With DFT-PBEsol, we obtain for Mg2MnSe3 (C2/m) (-1% biaxial strain in the (100) plane) an atomic volume of 19.5 A^3/atom.

With rVV10, we obtain for MoTaS4 (P-6m2) a density of states N(E) averaged over approximately EF ± 0.2 eV of 0.409 states/eV per atom.

Calculations on NiAs-type CrTe (P6_3/mmc) with DFT (LDA) (remark: doubtful: it includes the strain energy of another functional's geometry) yield an enthalpy of formation of 0.26 eV/atom.

Calculations on a two-dimensional (2D) nanosheet of HfSSe with DFT (LDA) (remark: doubtful) yield an ionization potential (IP) of 5.78 eV.

With DFT-r2SCAN, we obtain for Ge2BiSbS5 (Cm) ([001] axis strained by -1.5%, remaining dimensions unchanged) an avg. NN distance rNN of 2.469 angstrom, a minimum first-shell coordination distance d_min of Ge of 2.352 angstrom and a longest Ge bond length in the first coordination shell of 3.397 angstrom.

Calculations on CdYCsSe3 (Cmcm) with DFT-PBEsol yield a hole effective mass (harmonic mean over directions) of 0.444 m₀.

With DFT-PBE, we obtain for NbZrSr2O6 (I4/m) (biaxially strained by +2.4% in the (100) plane, cell otherwise fixed) an avg. NN distance rNN of 2.199 angstrom, a minimum first-shell coordination distance d_min of O of 2.050 angstrom and a longest O bond length in the first coordination shell of 2.159 angstrom.

With PET-OMat-S+D3(BJ) (machine-learned potential), we obtain for In6WO12 (R-3) (+1.5% biaxial strain in the (0001) plane) an atomic volume of 12.9 A^3/atom. As measured, unstrained In6WO12 (R-3) has a volume of 12.19 Å³/atom (diffraction).